Computed values

crystal & symmetry & functional & V/N [A^3/atom] & experimental value \\
\hline
Sn3SiSSe7 & P1 & GGA-PBE & 32.4 & - \\
tetragonal AgGaS$_2$ & - & r2SCAN meta-GGA & 21.5 & volume 21.30 Å³/atom (diffraction) \\
InAlS3 & P63/mmc & DFT-LDA & 20.0 & - \\
PbSiN2 & P3m1 & PBE+D3(BJ) & 15.0 & - \\
Al2B2AsP2Sb & P1 & GGA-PBEsol & 17.7 & - \\
Cu2 Zn1 & I4/mmm & GGA-PBEsol & 12.1 & - \\
Pb6 S5 Se1 & C2/m & PET-OMat-S (machine-learned potential) & 27.6 & - \\
L12 FePd3 & Pm-3m & GGA-PBE & 14.7 & - \\